DFT results

Y2ZrZn3 (space group P-3m1), neutral missing Y atom, 36-atom cell, from the pure elements by PBEsol → energy of formation 2.0 eV
ZrRu6P4 (space group P-6m2), neutral missing Ru atom (4-fold site), 33-atom cell, from the pure elements by rev-vdW-DF2 (remark: doubtful: it includes the strain energy of another functional's geometry) → energy of formation 1.2 eV
MgPb4S2Se3 (space group R3m), (11-20) facet, 8.3 Å film by vdW-DF2 (remark: doubtful: it includes the strain energy of another functional's geometry) → surface energy σ 0.3 J m-2
InAlSe2 (space group R3m), neutral Se vacancy (site 2 of 2), 28-atom cell by PBEsol → mean outward NN displacement Δr around the defect 0.252 Å, maximum atomic displacement in the host lattice 0.372 Å
ordered Sr0.5Ca0.5Mg2Pt (space group Pm) by optPBE-vdW → mean density of states in a window of roughly ±0.4 eV centred on E_F 0.524 states/eV per atom
half-Heusler CaAuBi, (110) facet, 4.8 Å film by r2SCAN (remark: doubtful: the gap is so narrow that the bands may be crossed or inverted) → theoretical bandgap energy 0.1 eV
delafossite AgInO2, Ir replacing In, 1 in 7 by HSE06 (remark: doubtful) → theoretical widest gap in the density of states around E_F 0.972 eV [measured: undoped AgInO2 (3-layer polytype, R-3m): band gap = 2.1 eV (powder, diffuse reflectance)]
Ti4CuBi2 (space group I4/mcm), (101) facet, 6.5 Å film by PBEsol → theoretical bandgap energy 0.0 eV
Ag3PS4 (space group Pmn21), C substituting for P, 1 in 4 by PBEsol → energy of substitution 2.8 eV
CuAs2Se (space group P3m1) by OFR2 (remark: doubtful: it includes the strain energy of another functional's geometry) → heat of formation -0.1 eV/atom
SrNiAl2 (space group R-3m), (11-20) facet, 6.3 Å film by PBEsol → work function φ 3.6 eV
MnFe4 (space group Fmmm) by PBEsol+DMFT → highest long-lived on-site d-electron moment in the paramagnetic (PM) phase 1.658 μ_B, highest instantaneous on-site magnetic moment of the d electrons 2.431 μ_B